Computed values

Crystal; Symmetry; System; Theory; Remark; Result; measured
CaScZn2Ge2; P-3m1; in the CaScCu2Ge2 lattice; AM05; -; calculated VBM–CBM gap 0.00 eV; -
Y2MnZrS6; R3; -0.8% biaxial strain in the (10-10) plane; HSE06 hybrid DFT; -; atomic volume 22.8 Å3/atom; -
HfTiRhCu3; P4mm; in the HfTiRhAu3 lattice; DFT (PBEsol); -; "reflectivity at 589 nm 51.26 %; n(589 nm) 3.359; k (589 nm) 2.927; n(193 nm) 0.990; k (193 nm) 2.038"; -
PdNb2Te6; C2/m; uniaxial [010] strain of -4.5%; HSE06 hybrid DFT; -; calculated VBM–CBM gap 0.00 eV; -
SrMg5P4; P-3m1; +1.5% shear strain between [11-20] and [0001]; r2SCAN meta-GGA; -; calculated VBM–CBM gap 1.59 eV; -
Ti5Ni2Si2Ge2; P3m1; -; r2SCAN meta-GGA; -; ΔE_f -0.34 eV/atom; -
Ti4NiRh; P4/mmm; -; SevenNet-0 (machine-learned potential); -; atomic volume 15.1 Å3/atom; -
Hf3Br2Cl4; P3m1; (0001)-plane biaxial strain: -2.25%; HSE06+D3; doubtful: two programs disagree under rev-vdW-DF2; energy difference ΔE with respect to the unstrained lattice 13.79 meV per atom; -
Ag3HfH7; Fmm2; -; SevenNet-l3i5 (machine-learned potential); "doubtful: it relaxed to a cell whose proportions differ from the given one's by over 8%; without LO-TO splitting"; ω_max(Γ) 1650 cm⁻¹; -
HfPdCdAl; F-43m; -; r2SCAN meta-GGA; -; "elastic constant C44 49.73 GPa; polycrystalline Poisson's ratio ν (Hill average) 0.420"; -
lithium orthovanadate; I4/mmm; -; DFT (PBEsol); -; "elastic constant C44 109.8 GPa; polycrystalline Poisson's ratio ν (Hill average) 0.164; longitudinal wave velocity of the polycrystalline aggregate 8.306 km/s; aggregate shear-wave velocity V_S 5.264 km/s; elastic Debye temperature θ_D 861.1 K"; -
KYS2; P63/mmc; -; TASK; -; direction-averaged hole mass m_h (harmonic mean) 0.795 mₑ; -
Fe5CoNi; Cm; (100)-plane biaxial strain: -3%; optB88-vdW; -; "density of states within about 0.2 eV of the Fermi energy 0.922 states/eV per atom; spin polarization near E_F -57.36 %; highest spin magnetic moment among all atomic sites 2.630 μB"; -
hcp iron; -; +3% axial strain along [1-100] at fixed cross-section; HSE06 hybrid DFT; -; calculated VBM–CBM gap 0.00 eV; unstrained Fe (Im-3m): band gap = 0 eV (a metal, no gap)
Mg2GaBiO6; R3; -; r2SCAN meta-GGA; without LO-TO splitting; ω_max(Γ) 639 cm⁻¹; -
Ca2MgSe3; Immm; -; PET-OMat-S (machine-learned potential); -; "Hill-averaged shear modulus G_H 32.20 GPa; E_VRH 79.65 GPa; polycrystalline Poisson's ratio ν (Hill average) 0.237; longitudinal wave velocity of the polycrystalline aggregate 4.941 km/s; aggregate shear-wave velocity V_S 2.901 km/s; elastic Debye temperature θ_D 328.8 K"; -
Lu2SeO5; Aem2; -; r²SCAN+D3(BJ); -; "density ρ 7.783 g cm⁻³; mean nearest-neighbour (NN) spacing 1.897 Å; lattice parameter a 10.53 Å; unit-cell edge length b 15.65 Å; c lattice constant 5.272 Å; first-shell ⟨d⟩ at the Lu site 2.133 Å"; -
InGaB2As4; P1; in the InGaB2P4 lattice; r2SCAN meta-GGA; doubtful: the result may have an error that comes from the set-up or the analysis; first-shell ⟨d⟩ at the As site 2.170 Å; -
IrAl8; I4/mmm; at 10 GPa; mBEEF; -; density of states within about 0.2 eV of the Fermi energy 0.389 states/eV per atom; -
Ni2Cu2InSn; P-6m2; -; PET-OMat-S (machine-learned potential); -; softest optical mode frequency at q = 0 (negative if unstable) 14.37 cm⁻¹; -
Mg2Cd3SeSTe3; C2221; -; r2SCAN meta-GGA; -; ΔE_f -0.83 eV/atom; -
Hf3TiTa4Si4; Amm2; uniaxial [010] strain of -2%; BEEF-vdW; -; "density of states within about 0.4 eV of the Fermi energy 0.504 states/eV per atom; energy difference ΔE with respect to the unstrained lattice 7.988 meV per atom; axial stress under uniaxial loading (tensile positive) -7.371 GPa"; -
CsRbPtC2; P3m1; -; r2SCAN meta-GGA; -; calculated smallest valence-to-conduction band gap at the same k-point 1.344 eV; -
rock-salt RbF; Fm-3m; -2% uniaxial strain along [110]; DFT (PBEsol); -; "softest optical mode frequency at q = 0 (negative if unstable) 143.6 cm⁻¹; ⟨ε_∞⟩ 2.149; static refractive index n(0) averaged over directions 1.466"; "unstrained RbF (NaCl structure, Fm-3m): electronic permittivity = 1.93 (290 K); unstrained RbF (NaCl type, Fm-3m): refractive index = 1.398 (at 589 nm, 291 K)"
In8As3Sb5; C222; -; DFT (PBEsol); -; atomic volume 25.0 Å3/atom; -
RhCo7; P-6m2; (11-20)-plane biaxial strain: +1.2%; r2SCAN meta-GGA; -; "density of states within about 0.2 eV of the Fermi energy 0.792 states/eV per atom; spin polarization near E_F -64.65 %; highest spin magnetic moment among all atomic sites 1.949 μB; energy difference ΔE with respect to the unstrained lattice 3.193 meV per atom; half-trace of the in-plane stress tensor (compression negative) 3.813 GPa"; -
HfZr2Co9; R-3m; (0001)-plane biaxial strain: -2%; MACE-MPA-0 (machine-learned potential); -; atomic volume 13.0 Å3/atom; -
BaMg2P2O8; P-3; -; DFT-LDA; doubtful: it includes the strain energy of another functional's geometry; ΔE_f -2.97 eV/atom; -
Fe2PtAl3; P4/mmm; -; r2SCAN meta-GGA; -; magnetic moment per atom 0.05 μB/atom; -
NiPt3Te4; Fmmm; (001)-plane biaxial strain: +1%; HSE06 hybrid DFT; -; density of states within about 0.2 eV of the Fermi energy 0.069 states/eV per atom; -
KBi2; Fd-3m; -; DFT (PBEsol); doubtful; ΔE_f -0.36 eV/atom; -
Pb2ZnS2Se; Cmc21; (001)-plane biaxial strain: -1%; r2SCAN meta-GGA; -; atomic volume 28.6 Å3/atom; -